Computed values

Q: What does PET-OMat-S (machine-learned potential) give for AgInS2 (silver indium sulfide) in R-3m, no. 166?
A: The formation energy is -0.4 eV per atom.

Q: What does PBEsol give for InAlPAs in Pmm2?
A: The ρ_calc is 4.280 g/cm^3, the mean nearest-neighbour (NN) spacing is 2.451 Å, the length of lattice vector a is 4.066 Å, the lattice parameter b is 4.093 Å, the lattice constant c is 5.774 Å and the mean distance d_avg of the 4 nearest atoms from the Al site is 2.430 Å.

Task: estimate the PBE+D3(BJ) result for MoSeS (molybdenum sulfide selenide) in C2/m, no. 12 (under biaxial strain of +1% in the (100) plane).
Answer: maximum first-shell bond length around molybdenum 2.538 Å and εzz (z normal to the (100) plane) -0.380 %

Q: What does r2SCAN+D3(BJ) give for WMoS2Se2 in P-6m2, no. 187 (under uniaxial strain of +1% in the [1-100] direction, other dimensions fixed)?
A: The strain-induced change in total energy is 1.193 meV per atom and the uniaxial normal stress (compression negative) is 2.132 GPa.

Task: estimate the PBEsol result for HfNbSiGe in Pmm2.
Answer: mean density of states in a window of roughly ±0.2 eV centred on EF 0.482 states/eV per atom

Task: estimate the PBE result for TiPt2CoSi4 in Pm, no. 6.
Answer: volume 15 Å³ per atom

Q: What does bond-order (force field) give for Cd2SeTe in R3m (+2% biaxial strain in the (0001) plane)?
A: The strain-induced change in total energy is 6.183 meV per atom and the avg. in-plane stress (+ = tension) is 1.582 GPa.

Task: estimate the r2SCAN result for AlB2Sb3 in Cmc21 (at 16 GPa).
Answer: volume 19 Å³ per atom

Task: estimate the PBE result for GeSiN2O in P21, no. 4 (under biaxial strain of +1.5% in the (100) plane) (remark: doubtful).
Answer: hole conductivity effective mass (directional harmonic mean) 6.438 m₀

Task: estimate the rev-vdW-DF2 result for SiSeI2 in C2/m, no. 12 (remark: doubtful).
Answer: volume 32 Å³ per atom

Q: What does rev-vdW-DF2 give for Ge2Sb2Se5 in P-3m1?
A: The ρ_calc is 5.750 g/cm^3, the mean nearest-neighbour (NN) spacing is 2.814 Å, the length of lattice vector a is 4.027 Å, the lattice constant c is 16.11 Å and the mean distance d_avg of the 6 nearest atoms from the Sb site is 2.912 Å.

In the lab, GaAs (P63mc) shows a highest zone-centre phonon of 267 cm⁻¹ (nanostructure, Raman scattering at room temperature).
Q: What does r2SCAN give for WZ gallium arsenide (uniaxial strain ∥ [1-100]: -2.4%) (remark: without LO-TO splitting)?
A: The highest-frequency Γ mode without LO–TO splitting is 278 cm⁻¹.

Task: estimate the AM05 result for Pb3SnTe4 in P4/mmm, no. 123 (under biaxial strain of +2.4% in the (001) plane).
Answer: volume 35 Å³ per atom

Task: estimate the PBEsol result for TiCoSi in P-62m (-0.75% uniaxial strain along [0001]).
Answer: length of lattice vector a 5.981 Å, lattice constant c 3.657 Å, ρ_calc 5.932 g/cm^3, mean nearest-neighbour (NN) spacing 2.394 Å, d_min(Si–first shell) 2.313 Å and maximum first-shell bond length around silicon 2.587 Å

Q: What does PBEsol+U give for Zn2Sn2P3As in C2, no. 5 (under biaxial strain of +1% in the (010) plane)?
A: The hole conductivity effective mass (directional harmonic mean) is 0.154 m₀.

In experiments on CoSi (P213), the density is 6.57 g/cm³ and a = 4.45 Å (cP8).
Task: estimate the PBEsol result for B20 CoSi in P213.
Answer: ρ_calc 6.846 g/cm^3, mean nearest-neighbour (NN) spacing 2.298 Å, length of lattice vector a 4.387 Å and mean distance d_avg of the 13 nearest atoms from the Co site 2.511 Å

Experimentally, SnS2 (P-3m1) has a band gap of 2.1 eV (n-type).
Q: What does PBE0@PBE give for 1T-tin disulfide?
A: The calculated band gap is 2.7 eV.

Q: What does PBE give for HfFe in P-6m2?
A: The ρ_calc is 11.62 g/cm^3, the mean nearest-neighbour (NN) spacing is 2.673 Å, the length of lattice vector a is 3.135 Å, the lattice constant c is 3.934 Å and the mean distance d_avg of the 12 nearest atoms from the Fe site is 2.904 Å.

Task: estimate the r2SCAN result for Cu2S (copper(I) sulfide) in Pn-3m, no. 224 (under biaxial strain of -1.5% in the (001) plane).
Answer: strain-induced change in total energy 0.402 meV per atom and avg. in-plane stress (+ = tension) -0.146 GPa

Task: estimate the RPBE result for AgCl in F-43m (+3% uniaxial strain along [110], other dimensions held).
Answer: strain-induced change in total energy 1.469 meV per atom and uniaxial normal stress (compression negative) 0.913 GPa

Q: What does PET-OMAD-S (machine-learned potential) give for ZnPb4Se4S4 in R3m, no. 160?
A: The stiffness matrix element C44 is 7.18 GPa.

Experimentally, WSi2 (I4/mmm) has a volume of 13.48 Å³/atom (diffraction).
Task: estimate the r2SCAN result for tetragonal tungsten disilicide.
Answer: volume 13 Å³ per atom

Experimentally, BaTiO3 (P4mm) has a band gap of 3.3 eV (n-type).
Task: estimate the HSE06 result for tetragonal BaTiO3 in P4mm (at 4 GPa).
Answer: calculated band gap 3.2 eV

Q: What does PBEsol give for hexagonal close-packed nickel (remark: doubtful: it includes the strain energy of another functional's geometry)?
A: The structural energy difference ΔE relative to the fcc phase is 27.70 meV per atom.

Q: What does HSE06 give for Pb2HfTiO6 in P4/mmm, no. 123?
A: The calculated smallest direct gap is 2.873 eV.

Q: What does PBEsol give for SbAgSn2In2 in P-6m2 (remark: doubtful: the k-mesh, or the interpolation on it, may be too coarse)?
A: The mean density of states in a window of roughly ±0.2 eV centred on EF is 0.374 states/eV per atom.

In the lab, ZnPtF6 (R-3) shows a volume of 12.37 Å³/atom (diffraction).
Task: estimate the PBE result for ZnPtF6 in R-3, no. 148.
Answer: volume 13 Å³ per atom

Q: What does vdW-DF-cx give for TaWMoS6 in P3m1, no. 156 (under biaxial strain of -0.75% in the (0001) plane)?
A: The calculated band gap is 0.0 eV.

Q: What does PBEsol give for Nb3V3GaGe in R3, no. 146?
A: The mean density of states in a window of roughly ±0.2 eV centred on EF is 1.567 states/eV per atom.

As measured, PbSe (Fm-3m) has a smallest direct gap of 0.29 eV (rocksalt, 300 K).
Q: What does GW (G0W0 from PBE) give for clausthalite (lead selenide)?
A: The calculated smallest direct gap is 0.499 eV.

Q: What does PBE give for HfSnSi2O8 in P2, no. 3 (+2% (010) biaxial strain, out-of-plane dimension fixed)?
A: The calculated band gap is 3.0 eV.

Experiment gives unstrained PbS0.5Se0.5 (alloy, Fm-3m) a band gap of 0.33 eV (300 K).
Q: What does revPBE give for Pb2SSe in R-3m, no. 166 (under uniaxial strain of -1.5% in the [1-100] direction, other dimensions fixed)?
A: The calculated smallest direct gap is 0.475 eV.